Simulation summary

BaCdCo2O5 [P4mm]; r2SCAN+U; formation energy -1.54 eV per atom
RbPt₂Te₂ [I4/mmm], without spin polarization; r2SCAN; formation energy -0.40 eV per atom
CoRh [Pmmn]; PBEsol; formation energy 0.07 eV per atom
FeOF [Pmn2₁]; r2SCAN; formation energy -2.11 eV per atom
Mn₂ThO₆ [P3̄1m]; r2SCAN+U; formation energy -2.68 eV per atom
ZrTiO₄ [P2/c]; r2SCAN+rVV10; formation energy -3.60 eV per atom [lab value: ZrTiO4 (alloy, Pbcn): formation enthalpy = -2024 kJ/mol (298.15 K, oxide-melt solution calorimetry)]
SrTh₂I₆ [C2/m]; r2SCAN+rVV10; formation energy -1.42 eV per atom
CoSnO₃ [R3c]; r2SCAN; formation energy -1.53 eV per atom
Li₂CuAlP₂ [I4̄2d]; r2SCAN+rVV10; formation energy -0.64 eV per atom
TlBiSe₂ [R3m]; r2SCAN; formation energy -0.49 eV per atom
Co₇Ni [R3̄m]; r2SCAN; formation energy 0.00 eV per atom
Sc₃Ru₃SiAs₂ [P6̄2m]; r2SCAN; formation energy -1.14 eV per atom